{"compound": "YLiTe2", "space_group": "No. 156", "method": "PBEsol", "orientationally averaged effective hole mass (harmonic average) [m_0]": 0.331, "shear modulus (VRH average) [GPa]": 7.35, "VRH Young's modulus [GPa]": 20.42, "single-crystal elastic constant C11 [GPa]": 61.19, "single-crystal elastic constant C12 [GPa]": 19.83}
{"compound": "KAuO2", "space_group": "Cmcm", "method": "AM05", "calculated bandgap energy [eV]": 1.54}
{"compound": "barium zirconate", "space_group": "No. 194", "method": "r2SCAN", "volume [Å³/atom]": 15.5, "experiment": "BaZrO3 (Pm-3m): volume = 14.73 Å³/atom (diffraction)"}
{"compound": "La6As2PSb3", "space_group": "No. 12", "method": "PET-MAD-S 1.6 (machine-learned potential)", "volume [Å³/atom]": 31.7}
{"compound": "LiNbF6", "space_group": "Fm-3m", "method": "LAK", "volume [Å³/atom]": 14.5}
{"compound": "Cu2Ag2LaMg", "space_group": "No. 164", "system": "constrained to the MgLaAg2Zn2 lattice", "method": "PET-MAD-S 1.6 (machine-learned potential)", "remark": "without LO-TO splitting", "ω_max(Γ) [cm-1]": 197}
{"compound": "monoclinic BiBa2SbO6", "system": "uniaxial strain ε = +2% along [100]", "method": "PBEsol", "E_strained − E_unstrained [meV atom⁻¹]": 3.016, "σ (uniaxial, tension positive) [GPa]": 3.083}
{"compound": "Li2AlGaI8", "space_group": "C2", "system": "+1.5% uniaxial strain along [001], other dimensions held", "method": "optB88-vdW", "calculated minimum direct band gap [eV]": 2.688}
{"compound": "Mn3MgSeSTe2", "space_group": "No. 6", "method": "AM05+U+SOC", "remark": "not the ground state", "maximum local spin moment [Bohr magnetons]": 4.591, "maximum absolute site-resolved orbital moment m_orb [Bohr magnetons]": 0.008}
{"compound": "aluminum nitride", "space_group": "No. 136", "system": "+2% equibiaxial strain in (110), other strain components zero", "method": "B3PW91", "calculated minimum direct band gap [eV]": 5.297, "experiment": "AlN (F-43m): smallest direct gap = 5.93 eV (film, spectroscopic ellipsometry)"}
{"compound": "AlCuPt2", "space_group": "No. 65", "method": "HSE06", "remark": "without LO-TO splitting", "ω_max(Γ) [cm-1]": 264}
{"compound": "ZrTeHBr", "space_group": "R3m", "system": "on the lattice of ZrTeHI", "method": "HSE06+D3", "calculated bandgap energy [eV]": 2.19}
{"compound": "CdZn3O2SeS", "space_group": "No. 1", "method": "r²SCAN+D3(BJ)-ATM", "calculated bandgap energy [eV]": 1.12}
{"compound": "Cr3Si-type V3Ge", "method": "r2SCAN", "electronic density of states near the Fermi level (within about 0.2 eV) [states/eV per atom]": 1.413}
{"compound": "rock-salt scandium monoselenide", "space_group": "No. 225", "system": "(001)-plane biaxial strain: -2%", "method": "PBEsol", "frequency of the lowest Γ-point optical mode (negative values denote imaginary frequencies) [cm-1]": 235.4}
{"compound": "Sr2RuAlO6", "space_group": "Fm-3m", "system": "+1.5% biaxial strain in the (001) plane", "method": "HSE06", "remark": "not the ground state", "volume [Å³/atom]": 11.5}
{"compound": "ordered PbS0.25Te0.75", "space_group": "No. 12", "method": "r²SCAN+SOC", "calculated bandgap energy [eV]": 0.21}
{"compound": "Zn4Te3O", "space_group": "No. 215", "method": "rVV10", "volume [Å³/atom]": 24.5}
{"compound": "ruthenium", "method": "PBEsol", "frequency of the lowest Γ-point optical mode (negative values denote imaginary frequencies) [cm-1]": 200.0}
{"compound": "Cs2Pb2I2Cl3Br", "space_group": "Amm2", "method": "BEEF-vdW", "m_e* [m_0]": 0.23}
{"compound": "MgLaCuP2", "space_group": "P3m1", "system": "-2.4% biaxial strain in the (11-20) plane, other dimensions held", "method": "PBEsol", "remark": "without LO-TO splitting", "ω_max(Γ) [cm-1]": 404}
{"compound": "Fe2CaBa3O9", "space_group": "No. 164", "method": "HISS", "magnetization M [Bohr magnetons per atom]": 0.00}
{"compound": "SrAsH", "space_group": "P21/m", "method": "HSE06", "formation energy from the elements [eV/atom]": -0.81}
{"compound": "GaCuMg2Te4", "space_group": "No. 121", "method": "PBEsol", "remark": "without LO-TO splitting", "ω_max(Γ) [cm-1]": 275}